Formula, Symmetry, System, Theory, Remark, Result, expt.
RbK₂Na₉Bi₄, P4/mmm, -, r²SCAN+rVV10, -, net magnetic moment μ 0.00 μB per atom, -
zinc blende CdS, -, temperature: 300, r²SCAN+rVV10, -, "max. principal κL (300 K, BTE, r2SCAN) 12.75 W/(m·K); r2SCAN-BTE orientationally averaged lattice thermal conductivity at 300 K in the isotopically pure limit 13.42 W/(m·K); r2SCAN+rVV10 four-phonon scattering fraction for heat-carrying modes at 300 K 35 %; phonon mean free path at which the normalized cumulative κL reaches 0.5 (BTE with r2SCAN, T = 300 K) 136.1 nm; κph,a (300 K, r2SCAN BTE) 12.75 W/(m·K); κL along b at 300 K (r2SCAN, phonon BTE) 12.75 W/(m·K)", "CdS (greenockite, P63mc): thermal conductivity = 14 W/(m K) (in the basal plane)"
RbAsS2, C2/c, temperature: 300, Boltzmann equation in r²SCAN+rVV10, -, average frequency-normalised phonon broadening at 300 K from r2SCAN including dispersion interactions 10.8 %, -
ErNbRu₂(111), Fm3̄m, -, r2SCAN, -, surface energy 2.36 J/m2, -
Ca₆CBi₂(331), Fm3̄m, -, r2SCAN, -, surface energy 0.77 J/m2, -
Sc₃B₅C, P6̄2m, -, r2SCAN, -, atomic volume 9.7 A^3/atom, -
BaV2Si4O12, C2/m, temperature: 300, Boltzmann equation in r²SCAN+U, without scattering by spins, "r2SCAN+U BTE lattice thermal conductivity κ_lat at 300 K, averaged over x, y and z 5.84 W/(m·K); r2SCAN+U phonon thermal conductivity at 300 K in the direction of poorest heat conduction 2.37 W/(m·K); lattice thermal conductivity anisotropy κ_max/κ_min at 300 K (r2SCAN+U) 3.4", -
antiperovskite La₃InO, Pm3̄m, -, r2SCAN, -, net magnetic moment μ 0.00 μB per atom, -
Ta₂Ru₄ZnSn, I4₁/amd, element: Sn, harmonic phonons in HSE06 (as a correction to r²SCAN's), -, rms vibrational amplitude of tin along a single axis at 0 K with the HSE06 hybrid functional 0.0296 Å; rms vibrational amplitude of tin along a single axis at 298 K with the HSE06 hybrid functional 0.053 Å, -
Ba₃GaO₅, I4/mcm, -, r2SCAN, -, theoretical density 6.02 g cm⁻³; E_compound − E_competing phases 57 meV per atom; cohesion energy 5.09 eV/atom; N(EF) 0.58 per eV per atom, -
MgGe2Br6, Pa-3, -, HSE06, -, formation energy -0.90 eV/atom, -
NbN, P-62m, -, r2SCAN, -, atomic volume 11.5 A^3/atom, NbN (Fm-3m): volume = 10.47 Å³/atom (diffraction)